Within r2SCAN+D3(BJ), rhombohedral Bi2Te3 [R-3m] (-2.4% uniaxial strain along [1-100]) is found to have an atomic volume of 35 Å^3/atom. In experiments on unstrained Bi2Te3 (R-3m), the volume is 33.95 Å³/atom (diffraction).